Ar + Rb system (two neutral atoms in free space), unrestricted formalism, lowest electronic state obtained by scalar-relativistic r2SCAN -> net number of unpaired electrons at 0.2 Å 1, net number of unpaired electrons at 0.25 Å 1, net number of unpaired electrons at 0.3 Å 1, net number of unpaired electrons at 0.35 Å 1, net number of unpaired electrons at 0.4 Å 1, net number of unpaired electrons at 0.45 Å 1
low-density a-InGaZnO$_{4}$ (ρ = 5.24 g/cm³), O atom (bonded to 1 In, 1 Ga and 1 Zn; 2.47 Å from the defect) at interstitial H (charge +1; as a hydroxyl; nearest metals Ga at 2.4 Å, In at 2.6 Å, Zn at 3.2 Å, Zn at 3.4 Å and Ga at 3.8 Å) by HSE06 on r2SCAN geometries (remark: such values missed their lab check; a learned potential made the glass; the structure isn't a minimum in HSE06; the sign means little, as η is near 1) -> electric quadrupole coupling constant C_Q of the O-17 nucleus -4.46 MHz
amorphous Al$_{2}$O$_{3}$ with 7.2 OH/nm², reaction MoCl5 → MoCl4* + Cl* at a full inhibitor layer of methanesulfonic acid (bound by MeSO3H + OH* → CH3SO3* + H2O; 3.6 per nm²), less one molecule per cell,, supercell area of 1.11 nm² by optB88-vdW//r2SCAN+rVV10 (remark: not checked against measurements; one patch of a glass that a learned potential made; the slab has a lower form) -> energy of the adsorbed products relative to the separated reactants -1.55 eV
gas-phase dissociative ionization e⁻ + SiCl2(SMe) → SiCl(SMe)⁺ + Cl + 2 e⁻ by CCSD(T)//ωB97X-D3(BJ) (remark: not checked against measurements) -> minimum energy thermochemically required for the reaction at 0 K 11.56 eV
solid Rh(C15H27Si)(C6H10) (C15H27Si has SMILES Cc1c(C)c([Si](C)(C)C(C)(C)C)[c-](C)c1C, C6H10 has SMILES C=C(C)C(=C)C), molecular crystal, space group P$\bar{1}$, Z = 2 in the primitive cell by rev-vdW-DF2 -> mass per unit volume 1.328 g/cm³
the reaction Ta(NH3)Br5* → Ta(NH2)Br5* + H* on N-terminated ε-TaN(10-11) by harmonic transition-state theory on RPBE//rev-vdW-DF2 -> log10(k$_{1}$/s⁻¹), forward step, T = 200 °C 13.0, log10(k$_{1}$/s⁻¹), forward step, T = 300 °C 13.1, log10(k$_{1}$/s⁻¹), forward step, T = 400 °C 13.1, log10 of the backward rate constant in site⁻¹ s⁻¹ at 300 °C and unit coverages 0.6
LaNiSn2 [Cmcm], r2SCAN structure, axes a < c < b by r2SCAN + Boltzmann transport with a constant mean free path (remark: this method missed its lab check) -> n$_{H}$(295 K) from the magnitude of the mean Hall coefficient 1.90 ×10²² cm⁻³, Hall mobility at 295 K divided by the mean free path in nm 1.82 cm2/V·s
a shorted capacitor of polar (Pca21) Hf0.5Zr0.5O2 (001) between Pt(110) electrodes, 8 cation planes thick, ordered alloy, fcc Pt strained to fit the film, abrupt single-domain model, polarization counted from cubic fluorite, polarized from bottom to top, with one O moved from the film's outermost layer into the electrode at the bottom interface, one per 79 Å², neutral cell by r2SCAN+rVV10 (remark: not checked against measurements; the electrode is strained by up to 5.7%; an electrode reconstructed; the defect is spread over several sites) -> electrons transferred from defect to bottom-electrode atoms (Bader) 0.22, defect-induced change in total Bader electron population of the top electrode's host atoms -0.02, Bader charge of the moved O -0.76 e, depth of the moved O past the electrode's first metal plane 1.14 Å
bond scission of adsorbed CH$_{3}$C(CH)OH that gives CH$_{2}$C(CH)OH* and H* on ruthenium (0001) by r2SCAN+rVV10//rev-vdW-DF2 (remark: not checked against measurements) -> reaction energy with each species adsorbed separately -0.25 eV
monoclinic HfO2 [P21/c], Sc on Hf's site next to interstitial H, net spin 1 μB at charge -1 and 0 μB at charge -2 by r²SCAN (remark: one charge is never the lowest (negative U); the pair isn't bound at some charges) -> generalised configuration coordinate offset ΔQ between the -1 and -2 charge states 4.54 amu^½ Å, maximum displacement of any atom between the q = -1 and q = -2 geometries 0.91 angstrom
methylated amorphous SiO$_{2}$ as a model for SiOCH, with 2.8 Si–CH$_{3}$ nm⁻² and 1.4 OH nm⁻², reaction O-H* + Ru(tmm)(CO)3 → O-Ru(CO)3(tmm·H)* (Ru(tmm)(CO)3 = tricarbonyl(trimethylenemethane)ruthenium) at a full inhibitor layer of bis(dimethylamino)dimethylsilane (bound by SiMe2(NMe2)2 + H* → SiC4H12N* + C2H7N; 0.7 per nm²), 1.45 nm² surface unit cell, gas-phase pressure of 10 Pa by transition-state theory on ωB97M-V//r2SCAN+rVV10 (remark: not checked against measurements; one patch of a glass that a learned potential made; the slab may have a lower form; with estimated vibrations) -> base-10 logarithm of the unimolecular rate constant from the adsorbed state in s⁻¹ at 250 °C -6.1
one Re atom on free-standing monolayer 1H-MoS2 with a 21.8° tilt boundary of pentagons and heptagons, with S-S bonds by RPBE on r2SCAN+rVV10 geometries (remark: the same calculation in r2SCAN+rVV10 missed its lab check; a second code binds it more weakly) -> depth of the deepest binding site below the free-atom energy (positive if bound) 6.73 eV
Au$_{2}$Lu$_{5}$Te$_{2}$ [Cmce], lattice constants b < c < a by r²SCAN (remark: without dispersion, so weakly bound layers or chains may lie too far apart) -> cell parameter a 15.095 angstrom, b-axis length 7.797 angstrom, cell length c 7.808 angstrom; vs expt.: a = 15.056, b = 7.749, c = 7.755 Å (293 K, diffraction, on the paper's own axes)
adsorbed CH$_{3}$C(O)CHCHCHC on Rh(211) by rev-vdW-DF2 -> total net Bader charge summed over the adsorbate atoms -0.69 e, ΔΦ upon adsorption (1 adsorbate per 1.07 nm²) -0.50 eV, upper end of the adsorbate's harmonic vibrational spectrum 3043 cm^-1
W(110)/m-HfO$_{2}$(010)/W(110) MIM structure with 5.6 added oxygen atoms per nm², W atom (bonded to 14 W at 2.69 to 3.18 Å; 4.4 Å into the electrode from the electrode's outer plane) in a stack by PBEsol ΔSCF on r2SCAN geometries (remark: atoms' shifts narrowly missed their lab check; one small model of the interface) -> W 4f7/2 BE (vs. E$_{F}$, calibrated to one measured line) 31.14 eV, W 4f CLS vs. mean BE inside the electrode 0.00 eV, initial-state shift ΔE$_{B}$ of the W 4f level relative to its mean in the interior of the electrode 0.00 eV, final-state (screening) contribution to the W 4f binding-energy shift, referenced to the electrode-interior average 0.00 eV
AlN(10$\bar{1}$0) (clean surface), surface Al atom (bonded to 3 N, and to C of the adsorbate; level with the adsorbate-free surface's top heavy atom) beside intact adsorbed AlMe2Cl, adsorption density 1.08 nm⁻² by r2SCAN+rVV10 (remark: at best metastable, as a reacted form is lower) -> smallest bonded Al–N distance 1.86 angstrom, longest Al–N bond 1.89 angstrom, length of the Al-C bond to the adsorbed species 2.09 angstrom
one Nb atom on free-standing monolayer 1T-ZrS2 with one S vacancy in the upper face, where it lands from below by r2SCAN+rVV10 -> net atomic charge of Nb from Bader analysis 0.82 e, nearest-neighbour Nb–S distance 2.36 angstrom, nearest-neighbour Nb–Zr distance 2.97 angstrom
gaseous VO(NMe2)3 by PBE0-D3(BJ) -> coordination bond length V-O, central atom to ligand 1.569 angstrom, coordination bond length V-N, central atom to ligand 1.846 angstrom, q$_{IAO}$ of the central V 1.33 e, Q$_{Bader}$ of the central V 2.10 e
the reaction CCHCHCC* → CHCHC* + C2* on Al/Sc-terminated Al3Sc(111) by rev-vdW-DF2 (remark: not checked against measurements; the surface itself rearranges) -> reaction energy with each species adsorbed separately -0.11 eV
H-terminated Si(001)-(2×1) under +1.5% in-plane strain, reaction SiCl2(g) + H* → SiHCl2* (insertion in a surface bond) at a surface Si atom, surface supercell of 2.44 nm² by transition-state theory on r2SCAN+rVV10 (remark: not checked against measurements) -> log10 of the reaction rate per free site in s⁻¹ from the gas at 1 Torr and 400 °C 1.6, log10 of the reaction rate per free site in s⁻¹ from the gas at 1 Torr and 600 °C 1.6, log10 of the reaction rate per free site in s⁻¹ from the gas at 1 Torr and 800 °C 1.7, log10 of the reaction rate per free site in s⁻¹ from the gas at 1 Torr and 1000 °C 1.8, log10 k (s⁻¹) for barrier crossing from the adsorbed state, 400 °C 8.1, log10 k (s⁻¹) for barrier crossing from the adsorbed state, 600 °C 9.1
SiH$_{3}$I on the Si-terminated (111) surface of NiSi$_{2}$ by rev-vdW-DF2 -> adsorption-induced change in zero-point energy 0.02 eV, total net Bader charge summed over the adsorbate atoms 0.00 e, ΔΦ upon adsorption (1 adsorbate per 1.15 nm²) -0.17 eV, upper end of the adsorbate's harmonic vibrational spectrum 2186 cm^-1
Ru substituting for Si at the (110) twin boundary in MnP-type NiSi, 2.94 solute atoms per nm² by r2SCAN + Landauer transport (remark: this method missed its lab check on pure metals' clean boundaries; may not be converged) -> solute-induced increase in specific grain boundary resistance 0.62 fΩ m², RA product 1.79 fΩ m², mean electron reflection probability 52.0 %, areal Landauer conductance 0.2905 ×10¹⁵ S/m²
gas-phase dissociation ReO(OMe)⁻ → Re(OMe) + O⁻ by ωB97M-V//ωB97X-D3(BJ) (remark: not checked against measurements) -> dissociation energy (T = 0 K) 7.06 eV
bare NiAl(110), surface Ni atom (bonded to 6 Al and 3 Ni, and to S of the adsorbate; 0.1 Å below the adsorbate-free surface's top heavy atom; one of 2 alike) beside adsorbed atomic S, coverage 1.08 per nm² by r2SCAN on r2SCAN+rVV10 geometries -> Q$_{Bader}$ of Ni (ground state) -1.35 e, QTAIM charge of Ni in the presence of the core hole, including the hole's charge -0.64 e
interstitial O in a stack of amorphous HfO2 between Ti3AlC(001) electrodes, 4.0 Å inside the electrode from interface 1, 7.2×10¹³ per cm² by HSE (remark: one site in one model; run without spin; only its sign was checked against measurements) -> change in electron barrier height, ΔΦ$_{B}$,n (positive = higher EWF) -0.01 eV
the reactant complex of the gas-phase oxidative addition CuCp + Si2H6 → Cu(SiH3)2Cp, singlet by ωB97X-D3(BJ) -> ΔS with respect to the free reactants at 298 K and 1 bar -139.0 J/(mol K), internuclear distance R(Cu–H) of the additional bond between the two reactant fragments 1.56 angstrom, Cu–H Mayer BO (additional inter-reactant bond) 0.43, net Hirshfeld charge on the first reactant moiety 0.04 e
gaseous TaF3(NH2)⁺, singlet, cation of: amidotrifluorotantalum by ωB97X-D3(BJ) -> net Hirshfeld charge on the Ta atom 1.25 e, q$_{Hirshfeld}$ per F atom -0.12 e, amido ligand charge (Hirshfeld) 0.13 e
prereaction complex for the ligand exchange AlH(CH$_{3}$)$_{2}$(g) + Al(C$_{2}$H$_{5}$)$_{3}$(g) → AlH(C$_{2}$H$_{5}$)(CH$_{3}$)(g) + Al(C$_{2}$H$_{5}$)$_{2}$(CH$_{3}$)(g), 2S+1 = 1 by PW6B95-D3(BJ)//ωB97X-D3(BJ) (remark: not checked against measurements) -> enthalpy change from the free reactants at 298 K -125.2 kJ mol⁻¹
hexagonal La2O3 [P-3m1], Ce on La's site by G₀W₀@r2SCAN + r2SCAN relaxation energies (remark: less sure for a partly filled d or f shell; r2SCAN misplaces the host's 4f levels; the host's gap may be too narrow; a doubtful quasiparticle; not converged with the cell's size; not checked against measurements) -> (+/0) charge transition level above the VBM 2.88 eV
GaAs (F-43m) at a substitutional Bi doping level of 6.9×10²⁰ cm⁻³ (As-site dopant fraction x = 3.12%), periodic neutral impurities, r2SCAN lattice of the undoped host, spin-orbit coupling neglected by LAK on r2SCAN geometries (remark: not checked against measurements) -> Ω$_{cell}$ × rms electron–dopant matrix element M$_{kk}$′ for k and k′ 0.96 Å⁻¹ apart at 0.42 eV from the band edge 41 eV Å³
cleavage of cyclo[C(CH$_{2}$CH$_{3}$)(SiI$_{2}$)CHCHCHCH]* into (EtCp)* and SiI$_{2}$* on the Ru/Si-terminated (110) facet of RuSi (structure type CsCl) by r2SCAN+rVV10//rev-vdW-DF2 (remark: the same calculation in rev-vdW-DF2 missed its lab check) -> activation barrier relative to the adsorbed reactant 1.28 eV
gaseous HfCl4(CO)⁻, doublet, anion of: carbonyltetrachlorohafnium by ωB97X-D3(BJ) -> Hirshfeld fragment spin population ρ$_{spin}$ of the carbonyl ligand 0.58